Calculated properties

When tetragonal HfPt5Be(001) surface (P4/mmm, tetragonal) is calculated with r²SCAN, the work function is 4.8 eV.
When orthorhombic ZrCrGe (Pnma, orthorhombic) is calculated with r²SCAN, the modulus of rigidity (G) is 77 GPa and the modulus of elasticity is 190 GPa.
When orthorhombic ordered CdSe0.75S0.25 (Pmn2_1, orthorhombic) is calculated with r2SCAN+rVV10, the V/N is 28 Å^3/atom.
When tetragonal NaLi2Sc4W3Mo2Co2 (P4/mmm, tetragonal) is calculated with PBEsol, the V/N is 18 Å^3/atom.
We ran r²SCAN on Ti2BeAl (P4/mmm) and found that its ΔE_f is -0.3 eV atom⁻¹.
When tetragonal SmRu2Si2(116) surface (I4/mmm, tetragonal) is calculated with LDA, the surface formation energy is 2.1 J m⁻².
We ran r²SCAN on triclinic Zn18GaZr20N40 (P1, triclinic) and found that its magnetic moment is 0.0 μB per atom.
When monoclinic NaCuHfSe3 (P2_1/m, monoclinic) is calculated with r²SCAN, the V/N is 22 Å^3/atom. Experiment gives NaCuHfSe3 (Pnma) a volume of 22.00 Å³/atom (diffraction).
When orthorhombic LuAlTe3 (Cmc2_1, orthorhombic) (carriers: electrons) is calculated with HSE06 with spin-orbit coupling where it matters, over all directions, the electron effective mass is 0.42 m_e.
When orthorhombic Be2Al5Si2As9 (C222, orthorhombic) is calculated with HSE06, the calculated electronic band gap is 1.6 eV.
We ran r²SCAN on monoclinic MnScN2 (C2/m, monoclinic) and found that its max. atomic moment is 3.19 μ_B, its magnetization is 0.00 T and its magnetic energy difference ΔE = E_other − E_FM (lowest-energy other order) is -126.3 meV per magnetic atom.
When BeZnP4 (P21/c) is calculated with the study of doping limits (r2SCAN, against HSE06's band edges), the p-type doping limit above the VBM is -0.49 eV and the depth of the n-type pinning level below the bottom of the conduction band is -0.62 eV.
We ran LDA on Rh3Pd2Be3 (P4/mmm) and found that its V/N is 11 Å^3/atom.
When cubic Mg3RuO4 (I-43m, cubic) is calculated with the study of doping limits (r2SCAN, against HSE06's band edges), the p-type doping limit above the VBM is -0.71 eV and the depth of the n-type pinning level below the bottom of the conduction band is 4.82 eV.
When orthorhombic La3SbP2 (Immm, orthorhombic) is calculated with r2SCAN+rVV10, the magnetic moment is 0.0 μB per atom.
We ran r2SCAN+rVV10 on monoclinic ordered K0.5Li0.5YGeS3 (P2_1/m, monoclinic) and found that its V/N is 23 Å^3/atom.